Computed values

strontium iron phosphide SrFe2P2 in I4/mmm
functional: r2SCAN+rVV10
E_f: -0.8 eV atom⁻¹

Ta2Pd intermetallic in Fmmm
functional: r²SCAN
E_f: -0.2 eV atom⁻¹

Ta5GaSn2 intermetallic in I4/mcm
functional: r²SCAN
hyperbolic bandwidth: 0.00 eV
C*ab: 3
L*: 76.5
a* value: 2
b*: 2
smallest principal plasma frequency ħω_p: 2.59 eV

Mg2PN3 in Cmc21
functional: HSE
V/N: 11 A^3/atom
lab value: volume = 10.87 Å³/atom (diffraction)

Zr2ZnAl3 in P63/mmc
functional: r2SCAN+rVV10
ρ: 5.29 g/cm³
energy above the convex hull of competing phases: 17 meV per atom
cohesive energy (E_coh): 4.71 eV atom⁻¹
total DOS at the Fermi energy: 0.50 per eV per atom

Hf3C2N in Immm, wavelength: 555, thickness: 200
functional: PBEsol, for the best-conducting or the mean polarisation
remark: above a zero of ε1 at 1.69 eV that is too damped to count
ħω_p of the lowest plasmon (most conductive polarisation or polarisation average): 21.15 eV

La2Rh2Ge in C2/c
functional: GGA-PBEsol
resistivity of a square wire of width 8 nm at 300 K: 125.0 μΩ·cm

palladium tin sulfide PdSnS in P213, (210)-oriented surface
functional: r²SCAN
surface energy γ: 0.9 J/m^2

magnesium boride MgB4 in Pnma
functional: phonons at Γ and the response to a field (r2SCAN)
ε_static as supplied to AMSET: 22.0
ħω_po: 37 meV

platinum selenide Pt3Se4 in C2/m
functional: r2SCAN+D4
magnetic moment: 0.0 Bohr magnetons per atom

Fe6CuInN2 in Fm-3m
functional: r²SCAN
remark: the magnetic order is undecided
magnetic moment: 1.4 Bohr magnetons per atom

Fe4Ni5 intermetallic in I4/mmm, (109)-oriented surface
functional: r²SCAN
workfunction: 4.9 eV

Cd6MnO8 in Fm-3m
functional: r²SCAN
E_f: -1.4 eV atom⁻¹

thulium nickel germanide TmNiGe in Pnma
functional: r²SCAN
average interband ε2 from 800 to 2500 nm: 18.1
mean absorption cross section per unit volume of a small sphere in water at wavelengths from 700 to 1350 nm: 7.3 μm² per μm³
mean absorption cross section per unit volume of a small sphere in water at wavelengths from 400 to 700 nm: 15.8 μm² per μm³

barium palladium sulfide BaPd2S4 in P21/m, (201)-oriented surface
functional: r2SCAN+rVV10
ionisation energy: 4.7 eV

cesium vanadium fluoride Cs3VF8 in P63mc
functional: r2SCAN+U
minimum principal converse piezoelectric coefficient d with the field along the polar axis: 2.2 pC/N
maximum shear piezoelectric coefficient: 10.3 pC/N

potassium silver telluride KAg3Te2 in C2/m, (111)-oriented surface
functional: r2SCAN+rVV10
surface energy γ: 0.4 J/m^2

gallium nitride GaN in P63mc, temperature: 300
functional: Boltzmann equation in PET-MAD, on a structure that the potential relaxed and DFT didn't
relative coherence contribution to the lattice thermal conductivity at 300 K (BTE, machine-learned potential): 0.07 %
proportion of heat-carrying phonon scattering due to 4-phonon interactions at 300 K (Peierls-Boltzmann equation, machine-learning force field): 6.6 %
MFP below which phonons contribute 50% of κ_lat at 300 K (ML potential, BTE): 320.4 nm
a-axis lattice thermal conductivity at 300 K (BTE, machine-learned potential): 213.07 W/m-K
lattice thermal conductivity along the b axis at 300 K from the Boltzmann transport equation with a machine-learning potential: 213.07 W/m-K
phonon thermal conductivity along the c axis at 300 K from the BTE with an ML potential: 213.29 W/m-K
lab value: GaN (wurtzite, P63mc): thermal conductivity = 215 W/(m K) (in the basal plane, low defect density, natural isotopes), thermal conductivity = 225 W/(m K) (along c, low defect density, natural isotopes)

MgZn3O4 in Pmn21
functional: HSE
calculated band-gap energy: 3.2 eV
lab value: MgZn3O4 (alloy, P63mc): band gap = 3.83 eV (film, optical absorption)

Ge3Si13 in P1
functional: r²SCAN
shear modulus G: 66.7 GPa
Young's modulus E: 161 GPa

tantalum nickel arsenide TaNiAs in Pnma
functional: r2SCAN+rVV10
magnetic moment: 0.0 Bohr magnetons per atom

ReTeSe in F-43m
functional: r2SCAN+rVV10
V/N: 22 A^3/atom

orthorhombic Nd2TiO5
functional: r2SCANh
E_f: -3.7 eV atom⁻¹

magnesium molybdenum oxide Mg3MoO6 in R-3
functional: HSE
calculated direct gap Eg^dir: 3.94 eV
calculated band gap including spin-orbit coupling: 3.81 eV